Calculated properties

HSE06@PBE gives an atomically thin sheet of PbSnO2 (P4/nmm, tetragonal) (3-layer slab) a calculated min. direct gap of 2.387 eV.
In the lab, bulk Si (Fd-3m) shows a smallest direct gap of 3.29 eV (single crystal, 300 K, low-field Schottky-barrier electroreflectance). r²SCAN gives the diamond cubic Si (0 0 1) surface (H-terminated 16.3 Å slab) a calculated min. direct gap of 1.112 eV.
HSE06@PBE gives the HfLi2F6 (11-20) surface (P-31m, trigonal) (10.1 Å thick) a calculated min. direct gap of 7.043 eV.
GGA-PBE gives the rhombohedral AlBiO3 (11-20) surface (R3c, rhombohedral) (5.4 Å thick) a calculated min. direct gap of 2.467 eV.
HSE predicts that GaGeTe (R-3m, rhombohedral) has a calculated min. direct gap of 0.694 eV.
DFT-LDA predicts that the Ge2BiSbTe5 (0 1 0) surface (Cm, monoclinic) (12.1 Å thick) has a calculated min. direct gap of 0.491 eV.
When AlN (F-43m) is measured, the smallest direct gap is 5.93 eV (film, spectroscopic ellipsometry). HSE06@PBE gives an atomically thin sheet of AlN (P-6m2, hexagonal) (3-layer slab) a calculated min. direct gap of 4.400 eV.
In experiments on bulk SnO2 (P42/mnm), the band gap is 3.6 eV (300 K, optical). HSEsol gives the rutile SnO2 (0 0 1) surface (8.0 Å thick) a calculated min. direct gap of 2.170 eV.
HSE06+D3(BJ) predicts that the ZnCd4S3Se2 (1 0 0) surface (Imm2, orthorhombic) (4.1 Å thick) has a calculated min. direct gap of 3.126 eV.
GGA-PBE predicts that the (11-20) surface of SrAl2Si2 (P-3m1) (4.2 Å film) has a calculated min. direct gap of 0.907 eV.
HSE06@PBE gives the MgCd2Se3 (1 0 0) surface (I-4m2, tetragonal) (4.3 Å thick) a calculated min. direct gap of 2.989 eV.
When ZnS0.2Se0.8 (P63mc) is measured, the band gap is 2.84 eV (nanostructure, UV-vis absorption edge). GGA-PBEsol gives the ordered ZnS0.2Se0.8 (1 0 0) surface (I-4m2, tetragonal) (5.9 Å thick) a calculated min. direct gap of 1.973 eV.
GGA-PBE predicts that the (010) surface of Au2O3 (Fdd2) (9.6 Å film) has a calculated min. direct gap of 0.311 eV.
HSE predicts that the Zn2MgTe3 (11-20) surface (P3m1, trigonal) (8.9 Å thick) has a calculated min. direct gap of 2.763 eV.
HSE gives a slab cut parallel to the (100) plane of HfO2 (thickness ≈ 9 Å, Ti substituted for the outermost Hf) a calculated min. direct gap of 3.134 eV.
GGA-PBEsol gives the (11-20) surface of CdZnO2 (P3m1) (6.7 Å film) a calculated min. direct gap of 0.912 eV.
PBE0@PBE predicts that a sheet of HfZrS4 (C2/m) (2 layers) has a calculated min. direct gap of 2.676 eV.
HSE predicts that 2H delafossite AlCuO2 has a calculated min. direct gap of 3.946 eV.
GGA-PBE gives the (11-20) surface of GaAl2Sb3 (P3m1) (4.4 Å film) a calculated min. direct gap of 1.381 eV.
Measurements on bulk CdS (wurtzite, P63mc) find a band gap of 2.42 eV (at Γ). PBE0@PBE gives the wurtzite CdS (11-20) surface (P63mc, hexagonal) (4.2 Å thick) a calculated min. direct gap of 3.982 eV.
In the lab, bulk NaNO2 (Imm2) shows an optical gap of 3.22 eV (77 K, optical absorption onset). HSE06@PBE predicts that the NaNO2 (1 0 0) surface (Imm2, orthorhombic) (3.5 Å thick) has a calculated min. direct gap of 4.926 eV.
HSE predicts that SnLi2F6 (P-31m, trigonal) has a calculated min. direct gap of 7.778 eV.
When bulk TiZnO3 (R-3) is measured, the band gap is 3.06 eV. HSEsol gives the hexagonal TiZnO3 (0001) surface (18.4 Å thick) a calculated min. direct gap of 4.833 eV.
GGA-PBE gives the AlScCTe (11-20) surface (R3m, rhombohedral) (3.8 Å thick) a calculated min. direct gap of 1.429 eV.